Calculated properties

Crystal  Symmetry  Case  Functional  Remark  Calculated min. direct gap [eV]  measured
AlV4S8  F-43m  -  r2SCANh  -  1.16  -
rhombohedral KIO3  R3m  -  HSE06+D3  -  3.60  KIO3 (P1): optical gap 4.02 eV (single crystal, 298 K, optical absorption edge)
MgIn2S4  Imma  on the r2SCAN structure  HISS  -  2.47  -
LaVI5O16  P21/c, No. 14  -  r2SCAN0  -  5.01  -
pyrite-type MnSe2  Pa-3, No. 205  on the r2SCAN structure  PBE0  -  2.55  -
Th2Se5 (thorium selenide)  Pbcn, No. 60  on the r2SCAN structure  LC-ωPBE  -  5.30  -
CsDyZnTe3  Cmcm  -  B3LYP  4f levels left out  2.58  band gap 2.12 eV (orthorhombic, approximate)
K3B6O10Cl  R3m  on the r2SCAN structure  mTASK  -  9.53  -
Ag2MoI4O14  C2/c, No. 15  -  HSEsol  -  3.49  -
K2EuSiSe5  P21/c, No. 14  -  HSE06+D3  -  2.22  band gap 2.0 eV (monoclinic)
Sr2PbO4-type Cd2SnO4  -  -  HSE06, corrected for spin-orbit coupling  -  2.11  -
marcasite RuP2  -  -  r2SCAN0  -  2.65  -
Pb4V2O4(Se2O5)(SeO3)4  Fdd2, No. 43  on the r2SCAN structure  CAM-B3LYP  -  6.65  -
Pb2(VO)3(SeO3)5  Pnma, No. 62  -  revPBE  it relaxed far from the starting structure  1.23  -
rock-salt BaTe  Fm-3m, No. 225  -  HSE06 hybrid DFT  -  2.72  -
LiGaS2 (lithium gallium sulfide)  Pna21, No. 33  on the r2SCAN structure  CAM-B3LYP  -  7.02  band gap 4.15 eV
filled skutterudite CeFe4P12  -  -  optB88-vdW  -  0.47  band gap 0.15 eV (optical spectroscopy)
SrGa2O4 (strontium gallium oxide)  P21/c, No. 14  -  r2SCANh  -  4.75  -
Os2Si3 (osmium silicide)  Pbcn, No. 60  -  r2SCAN0  -  2.18  band gap 2.3 eV (Ru2Si3 type, orthorhombic, 300 K, direct)
CsBi3Se5 (cesium bismuth selenide)  Pnma, No. 62  -  PBE0  -  2.19  -
scheelite-type BaWO4  -  on the r2SCAN structure  mTASK  -  6.14  -
orthorhombic LaInO3  Pnma, No. 62  -  B3LYP  -  4.41  -
Pd3P2S8  P-3m1  -  PBE0  -  3.56  -
chalcopyrite AgAlSe2  I-42d, No. 122  -  AM05  -  1.14  band gap 2.7 eV (powder, diffuse reflectance)